- Ba2Au3AgGa4 (P-4m2), neutral Ba vacancy, 30-atom cell, from the pure elements: MACE-MPA-0 (machine-learned potential) defect formation energy 2.79 eV
- silicon phosphide (R3m), free-standing 2D crystal, 1-layer: HSE06+D3 theoretical smallest direct gap 3.047 eV, hole mass (harmonic mean over directions) 2.785 m_e; vs measured: bulk SiP (Cmc21): band gap 1.71 eV
- Ni2Fe (I4/mmm): LDA theoretical band gap 0.00 eV
- Ga5P3As2 (Cm): MACE-MPA-0 (machine-learned potential) volume 21.9 Å³/atom
- FeAl (Pm-3m): r2SCAN+rVV10 density of states within about 0.4 eV of the Fermi level 1.027 states/eV per atom, spin polarisation near the Fermi level -79.07 %, largest spin moment on one atom 0.871 μB; vs measured: ordered moment 0 μB (for Fe)
- paraguanajuatite (bismuth selenide), Co_Bi, site fraction 1/14: GW (G0W0@r2SCAN) theoretical widest gap near the Fermi level 0.702 eV, theoretical gap between filled and empty levels 0.702 eV; vs measured: undoped Bi2Se3 (tetradymite, R-3m): band gap 0.27 eV (298 K)
- PtCu3RuTa (R3m): PBEsol density of states within about 0.4 eV of the Fermi level 0.821 states/eV per atom
- TaTlSe3(0 1 0) (Pnma), 3.6 Å thick layer: HSE06 ionization energy 6.48 eV